At the r2SCAN meta-GGA level, Rh5RuSc6 [Cmmm, #65] shows a formation energy of -1.02 eV per atom. According to r²SCAN+U, CoO3Sm [Pnma, #62] has a volume of 10.6 Å³ per atom. In experiments on it, the volume is 10.59 Å³/atom (diffraction). According to r2SCAN meta-GGA, In5SrY4 [P4/mmm, #123] has a mean Bader charge (Sr) of 1.27 e, a mean Bader charge (Y) of 1.42 e and a mean Bader charge (In) of -1.39 e. According to r²SCAN+rVV10, Bi2Rb2SSc2 [I4/mmm, #139] has a volume of 32.6 Å³ per atom.